DFT results

* Fe4CoAl5 in P4/mmm, #123: SevenNet-l3i5 (machine-learned potential) compression modulus 194 GPa
* VZrCN in R3m: r2SCAN ΔEf -1.14 eV per atom
* Fe7Sn in I4/mmm: PBEsol atomic volume 12.0 Å3/atom
* MnPd3Ag4 in Immm, no spin: MS1 (remark: doubtful: it includes the strain energy of another functional's geometry) energy referenced to the solution from a ferromagnetic initial guess 2956 meV per Mn atom
* KAgGe2H6 in Pm, #6: PET-OMat-S (machine-learned potential) isotropic shear modulus μ (Hill approximation) 3.37 GPa, polycrystalline Young's modulus (Hill) 8.74 GPa, ν_VRH 0.298, longitudinal acoustic velocity (polycrystalline average) 2.109 km/s, polycrystalline shear wave velocity 1.131 km/s, Debye temperature ΘD from the average sound velocity 141.4 K
* hafnium trisulfide in P2_1/m, #11, +3% strain applied along the [100] axis: LDA theoretical lowest direct bandgap 0.938 eV; vs measured: HfS3 (monoclinic ZrSe3-type, P21/m): smallest direct gap 2.3 eV (nanostructure, UV-vis-NIR absorption)
* Li2TlGaSe4 in Ama2: PET-OMAD-S (machine-learned potential) ΔEf -0.71 eV per atom
* Hg3PI3 in Pm, on the lattice of Hg3AsI3: PET-OMAD-S (machine-learned potential) compression modulus 14 GPa
* Ir2Co8Ni in C2/m, #12: PBEsol theoretical VBM–CBM gap 0.00 eV
* LiTaOsSn in F-43m: optB88-vdW electron effective mass m* 0.42 m_0
* TaSi2 in Pnma: PBEsol density of states N(E) averaged over approximately EF ± 0.4 eV 0.434 states/eV per atom
* Pt4CoRuCu8 in P2/m, #10: r2SCAN (remark: doubtful: it includes the strain energy of another functional's geometry) ΔEf -0.02 eV per atom
* Y2Pt4ZnPb3 in P-4m2, #115: PBEsol atomic volume 21.2 Å3/atom
* MgLa2SnO6 in R-3, #148: PBEsol theoretical lowest direct bandgap 4.308 eV
* AuNiCo6In4 in P3m1, #156: PBEsol theoretical VBM–CBM gap 0.00 eV
* Co2Si3Ge in Pn-3m, #224: r2SCAN atomic volume 13.0 Å3/atom
* Ca2MgAuN in P4/mmm, #123: PBEsol (remark: without LO-TO splitting) highest-frequency Γ mode without LO–TO splitting 526 cm-1
* ZrGe2Si3N8 in Cc, #9: r2SCAN mean bond length between the Zr site and its 4 nearest neighbours 2.035 angstrom
* V5Au7 in C2/m, #12: MS2 density of states N(E) averaged over approximately EF ± 0.4 eV 0.652 states/eV per atom, spin polarisation in the vicinity of the Fermi level 22.53 %, maximum site-projected spin moment 1.986 Bohr magnetons
* SnTiBr6 in C2/m, #12: HSE06+D3 theoretical VBM–CBM gap 1.41 eV
* CuZnSi2O6 in P3m1, #156: r2SCAN mass density 4.933 g/cc, mean nearest-neighbour distance 1.786 angstrom, a-axis lattice constant 3.089 angstrom, c-axis lattice parameter 11.45 angstrom, mean bond length between the Cu site and its 6 nearest neighbours 2.093 angstrom
* MgCdCu4O6 in Pmm2, #25: PBEsol density of states N(E) averaged over approximately EF ± 0.4 eV 0.324 states/eV per atom
* Pt2AgAuGa4 in Pm, #6, under biaxial strain of +1% in the (010) plane: r2SCAN a-axis lattice constant 5.918 angstrom, lattice parameter b 3.461 angstrom, c-axis lattice parameter 6.567 angstrom, mass density 12.02 g/cc, mean nearest-neighbour distance 2.539 angstrom, shortest Pt–X distance (X in the first shell) 2.485 angstrom
* Cu4Al in R-3m, #166: MACE-MPA-0 (machine-learned potential) atomic volume 12.6 Å3/atom
* HfVS3Te in P3m1, #156, under biaxial strain of +3% in the (0001) plane: r²SCAN+rVV10 atomic volume 23.6 Å3/atom
* InAl3P4 in Amm2, #38, +2% equibiaxial strain in (100), other strain components zero: evGW0@PBEsol theoretical VBM–CBM gap 1.98 eV
* InB3N4 in Cm, #8: rev-vdW-DF2 compression modulus 144 GPa
* MoCo5Pt6 in Immm, #71, at 4 GPa: PBEsol+DMFT maximum dynamically screened moment of a d shell in the paramagnetic state 1.436 Bohr magnetons, largest instantaneous d-electron local moment 1.824 Bohr magnetons, quasiparticle mass enhancement 2.538
* Fe4CoNi2 in Fmm2, #42: PET-OMat-S (machine-learned potential) (remark: without LO-TO splitting) highest-frequency Γ mode without LO–TO splitting 297 cm-1
* HfTi3SiC2 in Cmcm, #63: WC density of states N(E) averaged over approximately EF ± 0.4 eV 0.481 states/eV per atom
* Mg3WAu12 in P4/mmm, #123: EAM (force field) atomic volume 17.7 Å3/atom
* Ba2TlSbO6 in P4/mmm, #123, ordering with P4/mmm symmetry, 67% of pairs unlike: r2SCAN density of states N(E) averaged over approximately EF ± 0.4 eV 0.068 states/eV per atom, total-energy difference E − E(ordered Fm-3m) 13.82 meV atom⁻¹